Computed values

When MoRu2Al6 in Fmmm (+0.5% biaxial strain in the (001) plane) is calculated with DFT (PBEsol), the volume is 14 Å³/atom.
We ran AK13 on Zr2SnS6 in P-3m1 (-1.2% biaxial strain in the (0001) plane) and found that its calculated minimum vertical band gap is 2.159 eV.
We ran TASK on V2FeGa in Ama2 and found that its density of states within about 0.2 eV of the Fermi energy is 0.576 states/eV per atom.
When Nb3TaCo4 in P4/mmm is calculated with DFT (PBEsol), the K0 is 210 GPa.
When InCuGa2Te4 in I-42m is calculated with PET-OMat-S (machine-learned potential) (remark: without LO-TO splitting), the maximum zone-center phonon frequency (no LO-TO splitting) is 153 cm^-1.
When AgIn2F7 in R-3m is calculated with HSE06 hybrid DFT, the calculated band gap Eg is 2.6 eV.
We ran DFT (PBEsol) on Mg2CuGaSe4 in Aem2 and found that its calculated band gap Eg is 0.7 eV.
When La2NiCuSi4 in Amm2 (-1.2% biaxial strain in the (001) plane) is calculated with DFT (PBEsol), the volume is 18 Å³/atom.
We ran MACE-MPA-0 (machine-learned potential) on Au2SiSe2S in Cmc21 (remark: doubtful: it relaxed to a cell whose proportions differ from the given one's by over 8%) and found that its volume is 30 Å³/atom.
When Sc2NiAl3 in R-3m is calculated with HSE06 hybrid DFT, the volume is 17 Å³/atom.
When Bi2Se2Te in R3m (+1% biaxial strain in the (0001) plane) is calculated with evGW0@r2SCAN, the calculated minimum vertical band gap is 0.698 eV. In the lab, unstrained Bi2Se2Te (alloy, R-3m) shows a band gap of 0.25 eV (ARPES at 10-80 K).
We ran MACE-MPA-0 (machine-learned potential) on Ni4P2O9 in Pnma and found that its lowest zone-center optical phonon frequency (negative if imaginary) is 50.24 cm^-1.